compound, symmetry, case, lab value, theory, remark, result
Ga3N2P, "R3, No. 146", -, -, GW (G₀W₀@r2SCAN), -, calculated maximum bandgap in the neighbourhood of the Fermi energy 1.216 eV; calculated ε(lowest unoccupied) − ε(highest occupied) 1.216 eV
Ba2AuInO4, P4/mmm, -, -, DD-r2SCANH, -, calculated maximum bandgap in the neighbourhood of the Fermi energy 3.480 eV; calculated ε(lowest unoccupied) − ε(highest occupied) 3.480 eV
Na2FeBr4, "Cmmm, No. 65", "selenium-on-bromine substitution (4-fold site), 1 in 16", -, HSE06, doubtful, calculated maximum bandgap in the neighbourhood of the Fermi energy 1.941 eV
Ga10Al6PSe13S2, "P3m1, No. 156", far pair, -, HSE06+D3(BJ), "doubtful: the moment doesn't fit the electron count, so bands are partly filled on this k-mesh", calculated maximum bandgap in the neighbourhood of the Fermi energy 0.615 eV; calculated ε(lowest unoccupied) − ε(highest occupied) 0.000 eV; net spin magnetic moment per cell 1.5 Bohr magnetons; largest atomic spin magnetic moment 0.205 Bohr magnetons
Cu2CdGeSe4, "Pc, No. 7", -, "Cu2CdGeSe4 (I-42m): band gap = 1.14 eV (powder, external quantum efficiency edge)", HISS, doubtful, calculated maximum bandgap in the neighbourhood of the Fermi energy 1.326 eV
TiSiC2, "Pmc21, No. 26", "hafnium-on-titanium substitution, 1 in 8", -, r2SCAN+rVV10, -, calculated maximum bandgap in the neighbourhood of the Fermi energy 0.729 eV; calculated ε(lowest unoccupied) − ε(highest occupied) 0.729 eV
Cs2PdHgBr6, I4/mmm, -, -, HSE06, -, calculated maximum bandgap in the neighbourhood of the Fermi energy 2.093 eV; calculated ε(lowest unoccupied) − ε(highest occupied) 2.093 eV
Ag2GaBO4, "I-4, No. 82", "nickel-on-silver substitution (site 2 of 2), 25% Ni", -, r2SCANh, -, calculated maximum bandgap in the neighbourhood of the Fermi energy 0.530 eV; calculated ε(lowest unoccupied) − ε(highest occupied) 0.375 eV; net spin magnetic moment per cell 1.001 Bohr magnetons; largest atomic spin magnetic moment 1.019 Bohr magnetons
hexagonal LiO, -, "rhodium-on-lithium substitution (site 2 of 2), 1 in 16", "undoped LiO (P63/mmc): optical gap = 3.0 eV (powder, 295 K, UV/Vis diffuse reflectance)", SCAN+rVV10, -, calculated maximum bandgap in the neighbourhood of the Fermi energy 1.145 eV; calculated ε(lowest unoccupied) − ε(highest occupied) 0.000 eV
IrGeSe, "P-1, No. 2", "tellurium-on-selenium substitution, 1 in 12", -, PBEsol, -, calculated maximum bandgap in the neighbourhood of the Fermi energy 0.704 eV; calculated ε(lowest unoccupied) − ε(highest occupied) 0.704 eV
LT-TiPtGe, -, "niobium-on-titanium substitution, 1 in 8", -, LAK, -, calculated maximum bandgap in the neighbourhood of the Fermi energy 1.148 eV; calculated ε(lowest unoccupied) − ε(highest occupied) 0.000 eV
KTlS3, "Cc, No. 9", "nitrogen-on-sulfur substitution (next to 2 S), 1 in 18", -, vdW-DF2, -, calculated maximum bandgap in the neighbourhood of the Fermi energy 0.624 eV; calculated ε(lowest unoccupied) − ε(highest occupied) 0.624 eV